First-principles data

Task: estimate the PET-MAD-S 1.6 (machine-learned potential) result for WP (tungsten phosphide) (I41md).
Answer: elastic stiffness constant C44 106.7 GPa, VRH Poisson's ratio 0.307, speed of sound (longitudinal, polycrystalline) 5.716 km s⁻¹, v_t (polycrystal) 3.017 km s⁻¹ and elastic-constant Debye temperature T_D 412.3 K
In the lab, WP (Pnma) shows a Debye temperature of 472 K (single crystal, calorimetric, low-temperature specific heat).

Q: What does GFN1-xTB (tight binding) give for ZrCo6Si6 (P6/mmm)?
A: The elastic stiffness constant C44 is 76.35 GPa, the VRH Poisson's ratio is 0.330, the speed of sound (longitudinal, polycrystalline) is 6.538 km s⁻¹, the v_t (polycrystal) is 3.296 km s⁻¹ and the elastic-constant Debye temperature T_D is 472.4 K.

Task: estimate the MACE-MPA-0 (machine-learned potential) result for Sr2AlTaO6 (strontium aluminum tantalate) (P4/mmm).
Answer: elastic stiffness constant C44 101.1 GPa, VRH Poisson's ratio 0.242, speed of sound (longitudinal, polycrystalline) 6.795 km s⁻¹, v_t (polycrystal) 3.966 km s⁻¹ and elastic-constant Debye temperature T_D 565.2 K

Q: What does SevenNet-0 (machine-learned potential) give for MgCdZnO3 (P3m1)?
A: The elastic stiffness constant C44 is 45.15 GPa, the VRH Poisson's ratio is 0.352, the speed of sound (longitudinal, polycrystalline) is 6.041 km s⁻¹, the v_t (polycrystal) is 2.886 km s⁻¹ and the elastic-constant Debye temperature T_D is 432.7 K.

Task: estimate the PET-OMat-S (machine-learned potential) result for C5SiN8 (I-4).
Answer: elastic stiffness constant C44 310.8 GPa, VRH Poisson's ratio 0.241, empirically estimated Vickers hardness 32.59 GPa, speed of sound (longitudinal, polycrystalline) 13.14 km s⁻¹, v_t (polycrystal) 7.670 km s⁻¹ and elastic-constant Debye temperature T_D 1359 K

Task: estimate the PBE result for HfOS (hafnium oxysulfide) (P213).
Answer: elastic stiffness constant C44 58.93 GPa, VRH Poisson's ratio 0.321, speed of sound (longitudinal, polycrystalline) 5.216 km s⁻¹, v_t (polycrystal) 2.677 km s⁻¹ and elastic-constant Debye temperature T_D 358.3 K

Task: estimate the PBEsol result for Hg2Zn2S3Se (P3m1) (remark: doubtful).
Answer: elastic stiffness constant C44 16.50 GPa, VRH Poisson's ratio 0.364, speed of sound (longitudinal, polycrystalline) 3.717 km s⁻¹, v_t (polycrystal) 1.716 km s⁻¹ and elastic-constant Debye temperature T_D 202.4 K

Task: estimate the MACE-MPA-0 (machine-learned potential) result for BaHfO2S (P4/mmm).
Answer: elastic stiffness constant C44 34.28 GPa, VRH Poisson's ratio 0.263, speed of sound (longitudinal, polycrystalline) 5.004 km s⁻¹, v_t (polycrystal) 2.839 km s⁻¹ and elastic-constant Debye temperature T_D 356.6 K

Q: What does PBEsol give for rock-salt hafnium nitride (Fm-3m)?
A: The elastic stiffness constant C44 is 120.8 GPa, the VRH Poisson's ratio is 0.260, the speed of sound (longitudinal, polycrystalline) is 5.998 km s⁻¹, the v_t (polycrystal) is 3.416 km s⁻¹ and the elastic-constant Debye temperature T_D is 501.4 K.
In the lab, it shows a C44 of 150 GPa (rock salt), a Poisson's ratio of 0.25 (cubic) and a Debye temperature of 421 K (B1, calorimetric, computed per mole of metal atoms only, low-temperature specific heat).

Q: What does GFN1-xTB (tight binding) give for Ga4Al2P3As3 (P3m1)?
A: The elastic stiffness constant C44 is 23.87 GPa, the VRH Poisson's ratio is 0.272, the empirically estimated Vickers hardness is 4.754 GPa, the speed of sound (longitudinal, polycrystalline) is 5.029 km s⁻¹, the v_t (polycrystal) is 2.813 km s⁻¹ and the elastic-constant Debye temperature T_D is 329.6 K.

Q: What does PBEsol give for ordered InAs0.5Sb0.5 (P-4m2) (remark: doubtful)?
A: The elastic stiffness constant C44 is 28.97 GPa, the VRH Poisson's ratio is 0.313, the empirically estimated Vickers hardness is 3.209 GPa, the speed of sound (longitudinal, polycrystalline) is 3.702 km s⁻¹, the v_t (polycrystal) is 1.932 km s⁻¹ and the elastic-constant Debye temperature T_D is 204.7 K.

Task: estimate the rVV10 result for NaCl-type zirconium monoarsenide.
Answer: elastic stiffness constant C44 31.38 GPa

Task: estimate the PET-OMat-S (machine-learned potential) result for AuCuSnBi (P3m1).
Answer: elastic stiffness constant C44 18.23 GPa, VRH Poisson's ratio 0.398, speed of sound (longitudinal, polycrystalline) 2.911 km s⁻¹, v_t (polycrystal) 1.201 km s⁻¹ and elastic-constant Debye temperature T_D 142.4 K

Task: estimate the PBE result for InGaAsSb (P3m1).
Answer: elastic stiffness constant C44 21.35 GPa

Task: estimate the PET-OMAD-S (machine-learned potential) result for Pt2NI (P-4m2) (remark: doubtful: it relaxed to a cell whose proportions differ from the given one's by over 8%).
Answer: elastic stiffness constant C44 4.10 GPa and VRH Poisson's ratio 0.451

Q: What does PBEsol give for SnSi2Ge3 (I-4m2)?
A: The elastic stiffness constant C44 is 55.69 GPa.